TiS in P-6m2, #187 by MS-PBEl → volume 14.9 Å³ per atom [experiment: TiS (R-3m): volume 14.86 Å³/atom (diffraction)]
TaW5 in Cmmm, #65 by r2SCAN → longest distance from Ta to its first shell of neighbours 2.771 Å